Simulation summary

Task: estimate the DFT (PBEsol) result for Sn_P (site 1 of 3) in Ga4Al2P3As3 in No. 6 (on 1 of 6 sublattice sites).
Answer: substitution energy 2.17 eV

Q: What does hybrid DFT (HSE06) give for fergusonite YNbO4?
A: The lattice constant a is 7.042 Å, the lattice constant b is 10.97 Å and the lattice constant c is 5.070 Å.
Measurements on YNbO4 (C2/c) find a = 7.645, b = 10.999, c = 5.317 Å (structure refinement by Weitzel & Schröcke, on the paper's own axes).

Task: estimate the hybrid DFT (HSE06) result for In5Al2P4Sb3 in Cm.
Answer: calculated gap between filled and empty levels 0.154 eV

Q: What does DFT (r2SCAN) give for the (001) surface of BaTeSe2 in C2/c (10.8 Å film)?
A: The calculated smallest direct gap is 0.973 eV.

Task: estimate the hybrid DFT (HSE06) result for the (110) surface of Co3Ga2 in P4/mmm (5.9 Å film) (remark: doubtful: the cells may be in different spin or electronic states, so their differences needn't come from the stated change).
Answer: density of states within about 0.2 eV of the Fermi level 0.192 states/eV per atom, spin polarisation near the Fermi level 13.65 % and largest spin moment on one atom 2.144 μB

Task: estimate the r²SCAN+D3(BJ) result for HfCl2Br2 in No. 13 (remark: doubtful: two programs disagree under rev-vdW-DF2).
Answer: volume 29.9 Å³ per atom

Q: What does vdW-DF-C09 give for Zr4CoIrPt2Cu4Al4 in No. 121?
A: The density of states within about 0.4 eV of the Fermi level is 0.539 states/eV per atom.

Task: estimate the hybrid DFT (HSE06) result for V_Ag⁰ in Ag4SnSe5 in No. 87 (40-atom simulation cell, with respect to the elemental phases) (remark: doubtful: it includes the strain energy of another functional's geometry).
Answer: formation energy 0.80 eV